| formula | symmetry | system | functional | remark | result | observed |
|---|---|---|---|---|---|---|
| α-BeO | - | - | MGGAC | - | computed widest gap near the Fermi level 9.085 eV; computed gap between filled and empty levels 9.085 eV | band gap 10.6 eV |
| Co2Cu2Al | I4/mmm | (001) surface plane, film thickness 14.2 Å | HSE06 | doubtful: it includes the strain energy of another functional's geometry | surface energy 0.55 J/m² | - |
| Ti3VTe6 | R-3 | v_Ti[0] (6-fold site), supercell size: 30 atoms, reference: pure elements | r2SCAN | - | formation energy 2.44 eV | - |
| KCuZrSe3 | Cmcm | - | r2SCAN | - | lattice constant a 3.899 Å; lattice constant b 14.68 Å; lattice constant c 10.21 Å | a = 3.874, b = 14.506, c = 10.159 Å (single crystal, 113 K, single-crystal X-ray diffraction, on the paper's own axes) |
| Pd2NiZn | P4/mmm | V_Ni[0], 32-atom simulation cell | PBEsol+DMFT | - | largest lasting moment of a d shell in the paramagnet 0.881 μB; largest instantaneous moment of a d shell 1.039 μB | - |
| La2RuN3 | Immm | O_N (next to 2 Ru), substitution level 1/15 | HISS | doubtful: the run may have ended in a false, metastable or unconverged electronic or spin state | density of states within about 0.4 eV of the Fermi level 0.261 states/eV per atom | - |
| UPdSn | P63/mmc | (10-10) surface, 8.5 Å film | r2SCAN | - | net magnetic moment 0.94 μB per atom | - |
| SrLa4Te5 | I4/mmm | - | PBEsol | - | density of states within about 0.2 eV of the Fermi level 0.606 states/eV per atom; shear modulus (Hill average) 25.16 GPa; Young's modulus (Hill average) 65.64 GPa; elastic constant C11 92.66 GPa; elastic constant C12 67.33 GPa; elastic constant C13 10.77 GPa | - |
| Ti5Ta3N4 | P4mm | Zr_Ti (site 1 of 5), substitution level 1/20 | r2SCAN | - | lattice constant a 3.063 Å; lattice constant c 16.26 Å; mean distance from the doped site to its nearest neighbour 2.408 Å; change in volume per atom 1.054 % | - |
| Sc12ZrAl3 | P4/mmm | Al_i[0], 32-atom simulation cell | PBEsol | - | density of states within about 0.4 eV of the Fermi level 1.200 states/eV per atom | - |
| Lu2Si2O7 | C2/m | Ta_Lu, substitution level 1/6 | r2SCAN+D3(BJ) | - | substitution energy 5.82 eV | - |
| HfTaS3Se | Pm | ultrathin sheet, 2L | rVV10 | - | density of states within about 0.2 eV of the Fermi level 0.405 states/eV per atom | - |
| FeCo8Ni3 | P-31m | (10-10) surface plane, film thickness 3.7 Å | HSE06 | - | largest spin moment on one atom 3.114 μB | - |
| VCrB2 | Amm2 | W substituting for V, 1 in 7 | r2SCAN+SOC | - | substitution energy 1.22 eV | - |
| CsTlTe | P3m1 | (11-20) surface, 9.9 Å film | TASK | - | electron affinity 0.66 eV | - |
| Fe2Pt3Al | Cmmm | - | rVV10+SOC | - | density of states within about 0.4 eV of the Fermi level 0.719 states/eV per atom; largest spin moment on one atom 2.854 μB; largest orbital moment on one atom, in size 0.056 μB | - |
| Ga3AlN4 | Fmm2 | - | r2SCAN | - | computed widest gap near the Fermi level 2.784 eV; computed gap between filled and empty levels 2.784 eV | Al0.25Ga0.75N (alloy): optical gap 4.2 eV (film, nanostructure, 10 K, approximate absorption edge, waveguide layer in GaN quantum dot heterostructure, photoluminescence excitation) |
| NbIr2Cu | I4/mmm | Fe_Cu, 20% Fe substitution | PBEsol | - | lattice constant a 3.920 Å; lattice constant c 7.407 Å; mean distance from the doped site to its 12 nearest neighbours 2.709 Å; change in volume per atom -0.077 % | - |
| BaSr2Ca4 | P3m1 | (11-20) surface, 10.0 Å film | r2SCAN | - | mean distance to the nearest neighbour 4.002 Å; distance between the film's outermost nuclei 9.396 Å; shortest distance between two atoms 3.869 Å | - |
| MoCo8 | I4/mmm | (101) surface, 12.7 Å film | PBEsol | doubtful | mean distance to the nearest neighbour 2.392 Å; distance between the film's outermost nuclei 11.37 Å; shortest distance between two atoms 2.330 Å | - |
| CoPd2Al3 | P4/mmm | - | HSE06 | - | net magnetic moment 0.22 μB per atom | - |
| Hf2Ta4C5 | C2/m | - | PBEsol | - | density of states within about 0.4 eV of the Fermi level 0.322 states/eV per atom | - |
| Mg2CdZnSe4 | Cm | - | GW (G0W0@r2SCAN) | - | computed band gap 2.58 eV | - |
| LiLaGe2 | Pnma | V_Li[0], supercell size: 32 atoms, reference: pure elements | MACE-MPA-0 (machine-learned potential) | - | formation energy 1.13 eV | - |